First-principles data

Rh₃InBa₂O₈ (space group R3m, rhombohedral)
functional: GGA-PBEsol
remark: doubtful
⟨ε∞⟩: 6.448
directionally averaged long-wavelength refractive index: 2.539

InCu₃ (space group Pm3̄m, cubic), in the unit cell of Cu₃Al
functional: r²SCAN
electrical resistivity at 300 K: 3.2 μΩ cm

Nb₂Mg₃O₈ (space group R3̄m, rhombohedral)
functional: BLYP
remark: doubtful
hole eff. mass (directional harmonic avg.): 2.573 mₑ

PdAgCo₈ (space group C2/m, monoclinic)
functional: PBEsol+DMFT
theoretical band-gap energy: 0.00 eV

A15 W
functional: optB88-vdW
theoretical band-gap energy: 0.00 eV
experiment: band gap = 0 eV (β, a metal, no gap)

SnZn₂SiAs₃P (space group P1, triclinic)
functional: MACE-MPA-0 (machine-learned potential)
transverse acoustic velocity vT in polycrystalline form: 2.515 km/s
θD from elastic constants: 292.6 K

AuRb₄I₃ (space group Cmmm, orthorhombic)
functional: GGA-PBEsol
bulk elastic modulus: 11 GPa

AlKO₂ (space group P3̄m1, trigonal)
functional: LDA
volume: 10.8 A^3/atom
experiment: AlKO2 (Pbca): volume = 14.35 Å³/atom (300 K, diffraction)

Sc₃Se₂O₂ (space group C2/m, monoclinic)
functional: SevenNet-l3i5 (machine-learned potential)
formation energy per atom: -2.36 eV per atom

YLuPBiO₈ (space group I4̄m2, tetragonal)
functional: r2SCAN+D3(BJ)
theoretical band-gap energy: 1.82 eV

SnZn₂Ba₂As (space group P6̄m2, hexagonal)
functional: TPSS
remark: doubtful: it includes the strain energy of another functional's geometry
formation energy per atom: -0.61 eV per atom

Ca2P2O7 (space group C2/m)
functional: r2SCAN+D3(BJ)
formation energy per atom: -3.02 eV per atom
experiment: Ca2P2O7 (phase not stated): formation enthalpy = -3333.4 kJ/mol (298 K)

AgSb₂F₁₂ (space group P1̄, triclinic)
functional: r2SCAN+D3(BJ)
unit-cell parameter b: 5.430 Å
c: 8.605 Å
density ρ: 4.562 g/cm3
nearest-neighbor distance averaged over all atoms: 1.912 Å
mean nearest-neighbour (NN) distance of antimony for a coordination number of 6: 1.905 Å
experiment: a = 5.224, b = 5.467, c = 8.779 Å (single crystal, single-crystal X-ray diffraction, on the paper's own axes)

GaB₂As₃ (space group Imm2, orthorhombic)
functional: rVV10
formation energy per atom: 0.04 eV per atom

NiCoHfSi₃ (space group R3m, rhombohedral), under 2 GPa
functional: r2SCAN+rVV10
density of electronic states g(E) within roughly 0.2 eV on either side of the Fermi level: 0.312 states/eV per atom

Ga₂AgNb (space group P4/mmm, tetragonal)
functional: SCAN
formation energy per atom: -0.24 eV per atom

InFeMn₂ (space group F4̄3m, cubic)
functional: r²SCAN
remark: not the ground state
density of electronic states g(E) within roughly 0.2 eV on either side of the Fermi level: 1.000 states/eV per atom
average band velocity magnitude at EF: 3.019 10⁵ m/s
spin polarisation near the Fermi level: -67.24 %
highest spin magnetic moment among all atomic sites: 3.869 Bohr magnetons

Ti₃ZrC₂S₂ (space group P3m1, trigonal)
functional: HSE12s
volume: 12.9 A^3/atom

AlCsS₂ (space group C2/c, monoclinic), uniaxial strain ∥ [010]: +2.4%
functional: GGA-PBEsol
remark: without LO-TO splitting
highest phonon wavenumber at q = 0 (without LO–TO splitting): 517 1/cm

SiC (space group P4₂/mnm, tetragonal), +1.6% biaxial (001) strain at constant perpendicular cell length
functional: HSE06+BSE
n_BSE(589 nm): 2.694
experiment: unstrained SiC (trigonal): refractive index = 2.654 (293 K)

GeCrTe₃ (space group R3̄, rhombohedral)
functional: r2SCAN+rVV10
lowest ω_opt(Γ) (< 0 if imaginary): 69.42 1/cm

TeAsBr (space group P6₃mc, hexagonal)
functional: HSE06+D3
remark: without LO-TO splitting
highest phonon wavenumber at q = 0 (without LO–TO splitting): 249 1/cm

PtNb₂Si₂ (space group Immm, orthorhombic)
functional: HISS
density of electronic states g(E) within roughly 0.2 eV on either side of the Fermi level: 0.260 states/eV per atom

SnAuCu (space group R3̄m, rhombohedral), in the unit cell of CuInSn
functional: r²SCAN
density of electronic states g(E) within roughly 0.2 eV on either side of the Fermi level: 0.379 states/eV per atom
Drude ħω_p (rms average over x, y and z): 6.811 eV
ab-plane unscreened plasma frequency: 7.263 eV
c-axis unscreened plasma energy: 5.801 eV
ρ0λ averaged over transport directions: 11.08 10⁻¹⁶ Ω m²
ρ0λ within the basal plane: 10.00 10⁻¹⁶ Ω m²

AlPd₇ (space group Fm3̄m, cubic)
functional: AM05
volume: 14.3 A^3/atom

A15 AuV₃, -0.8% equibiaxial strain in (110)
functional: r²SCAN
lowest ω_opt(Γ) (< 0 if imaginary): 82.99 1/cm

AlZr₂Sc (space group I4/mmm, tetragonal)
functional: PET-MAD-S 1.6 (machine-learned potential)
formation energy per atom: -0.23 eV per atom

MgCN₂ (space group R3̄m, rhombohedral)
functional: r²SCAN
G_VRH: 27.92 GPa
Hill-averaged Young's modulus: 77.12 GPa
c11: 158.5 GPa
c12: 46.40 GPa
c13: 60.49 GPa

Zr₃B₄ (space group Immm, orthorhombic)
functional: rSCAN
density of electronic states g(E) within roughly 0.2 eV on either side of the Fermi level: 0.443 states/eV per atom

quaternary Heusler SnNiCoMn
functional: GGA-PBEsol
remark: without LO-TO splitting
highest phonon wavenumber at q = 0 (without LO–TO splitting): 235 1/cm

AgW₅ (space group Cmmm, orthorhombic)
functional: PET-OMat-S (machine-learned potential)
remark: without LO-TO splitting
highest phonon wavenumber at q = 0 (without LO–TO splitting): 195 1/cm

Ni₃PtO₆ (space group R3, rhombohedral)
functional: GGA-PBEsol
c44: 92.95 GPa
highest spin magnetic moment among all atomic sites: 1.251 Bohr magnetons
νH: 0.336
isotropic aggregate VP: 6.404 km/s
transverse acoustic velocity vT in polycrystalline form: 3.182 km/s
θD from elastic constants: 501.6 K